{"compound": "Ga2 Li2 S3 Se1", "space_group": "C2", "method": "PBEsol", "static permittivity": 8.1}
{"compound": "Mg1 Mn1 Pt2", "space_group": "Pmmm", "method": "AM05", "density of states within about 0.4 eV of the Fermi level [states/eV per atom]": 0.369, "largest spin moment on one atom [μB]": 3.810}
{"compound": "Cu3 Ni1 P4 Ru4", "space_group": "P-43m", "method": "r2SCAN", "remark": "doubtful", "density of states within about 0.4 eV of the Fermi level [states/eV per atom]": 0.393}
{"compound": "Cd8S2Te3Se3", "space_group": "P1", "method": "vdW-DF-C09", "volume [Å³/atom]": 29.7}
{"compound": "H4 Mg1 Rb2", "space_group": "I4/mmm", "method": "evGW@r²SCAN", "calculated band gap [eV]": 6.45}
{"compound": "Mg2 S5 Te1 Zn4", "space_group": "P3", "method": "LDA", "volume [Å³/atom]": 20.8}
{"compound": "Sr4ZnAl", "space_group": "P4/mmm", "system": "on the lattice of Ca4ZnAl", "method": "HSE06", "remark": "doubtful", "density of states within about 0.2 eV of the Fermi level [states/eV per atom]": 0.447}
{"compound": "Ga2 Ge1 Te1", "space_group": "I-42d", "system": "P = 4 GPa", "method": "r2SCAN", "remark": "without LO-TO splitting", "top optical phonon [cm-1]": 314}
{"compound": "BaIBr (barium bromoiodide)", "space_group": "Pnma", "method": "DD-r²SCANH", "calculated smallest direct gap [eV]": 5.551, "measured": "optical gap = 5.35 eV (exciton peak in VUV luminescence excitation spectrum)"}
{"compound": "Li2ZnCl2Br2", "space_group": "Cmmm", "method": "r2SCAN", "energy of formation [eV/atom]": -1.64}
{"compound": "At5 Cs2 Li3", "space_group": "C2/m", "system": "+3.6% biaxial (100) strain at constant perpendicular cell length", "method": "PET-MAD-S 1.6 (machine-learned potential)", "remark": "doubtful: it relaxed to a cell whose proportions differ from the given one's by over 8%", "lowest optical phonon at the zone centre (negative if imaginary) [cm⁻¹]": 17.74}
{"compound": "Ge2 Pb1 Si1", "space_group": "C2/m", "method": "PET-OMAD-S (machine-learned potential)", "volume [Å³/atom]": 26.0}
{"compound": "Mn6 S1 Se2 Te3", "space_group": "Pm", "system": "fixed Mg6SSe2Te3 cell", "method": "HSE06", "calculated band gap [eV]": 1.48}
{"compound": "Ca2 In2 Se5", "space_group": "P-3m1", "method": "PET-MAD-S 1.6+D3(BJ) (machine-learned potential)", "volume [Å³/atom]": 28.3}
{"compound": "Ag1 Au5 In2", "space_group": "I4/mmm", "method": "PBEsol", "density of states within about 0.4 eV of the Fermi level [states/eV per atom]": 0.308, "highest zone-centre vibration of the computed cell [cm⁻¹]": 152.9}
{"compound": "AgSbSe", "space_group": "Pmn21", "method": "HSE06", "calculated band gap [eV]": 0.00}
{"compound": "Cs1 F1 H2 Mg1", "space_group": "P4/mmm", "method": "SOGGA", "remark": "without LO-TO splitting", "top optical phonon [cm-1]": 905}
{"compound": "WRu5Si4", "space_group": "P4/mmm", "method": "PBEsol", "calculated band gap [eV]": 0.00}
{"compound": "BeMg3SeS3", "space_group": "Cm", "method": "r2SCAN", "energy of formation [eV/atom]": -1.42}
{"compound": "Hg4 S1 Se1 Te2", "space_group": "P-42m", "method": "PBEsol", "highest zone-centre vibration of the computed cell [cm⁻¹]": 225.2}
{"compound": "Si1 W1 Zr1", "space_group": "Fmmm", "method": "PBEsol", "phonon-limited resistivity at 300 K [μΩ cm]": 51.7}
{"compound": "Bi2 I2 S1 Te1", "space_group": "P3m1", "method": "HSE06+D3", "remark": "without LO-TO splitting", "top optical phonon [cm-1]": 229}
{"compound": "Co1 Zr3", "space_group": "Cmcm", "method": "PBEsol", "lowest optical phonon at the zone centre (negative if imaginary) [cm⁻¹]": 82.57}
{"compound": "Mg2 Na1 P2 Rb1", "space_group": "P4mm", "method": "r²SCAN+D4", "hole mass (harmonic mean over directions) [m_e]": 0.757}
{"compound": "Sb3O4Br", "space_group": "P4/mmm", "method": "MACE-MPA-0 (machine-learned potential)", "shear modulus (Hill average) [GPa]": 23.39, "Young's modulus (Hill average) [GPa]": 60.87, "elastic constant C11 [GPa]": 144.8, "elastic constant C12 [GPa]": 77.95, "elastic constant C13 [GPa]": 16.63, "elastic constant C33 [GPa]": 47.54}
{"compound": "Ge4 Mo1 W1", "space_group": "Cmmm", "method": "r2SCAN", "remark": "without LO-TO splitting", "top optical phonon [cm-1]": 269}
{"compound": "AuIn2", "space_group": "Fm-3m", "system": "+1.5% uniaxial strain along [110], other dimensions held", "method": "revTPSS", "density of states within about 0.2 eV of the Fermi level [states/eV per atom]": 0.344, "mean Fermi velocity [10⁵ m/s]": 11.82, "energy relative to the unstrained cell [meV/atom]": 0.755, "uniaxial stress, positive in tension [GPa]": 1.207}
{"compound": "Al2 Ca1 Si2", "space_group": "P4/nmm", "system": "fixed CaGa2Al2 cell", "method": "r²SCAN+SOC", "density of states within about 0.2 eV of the Fermi level [states/eV per atom]": 0.493}
{"compound": "Al4 Ge3 Li4 Si1", "space_group": "P-43m", "method": "PBE0", "calculated band gap [eV]": 0.98}
{"compound": "As1 Cs1 K2 O4", "space_group": "I-42m", "method": "PBEsol", "shear modulus (Hill average) [GPa]": 10.02, "Young's modulus (Hill average) [GPa]": 27.39, "elastic constant C11 [GPa]": 70.58, "elastic constant C12 [GPa]": 17.62, "elastic constant C13 [GPa]": 26.81}
{"compound": "Pb3MgSe2Te2", "space_group": "R3m", "method": "rev-vdW-DF2", "hole mass (harmonic mean over directions) [m_e]": 0.137}
{"compound": "Ca1 Cu2 S2 Se2 Si1", "space_group": "Fmm2", "method": "B3PW91", "calculated smallest direct gap [eV]": 3.082}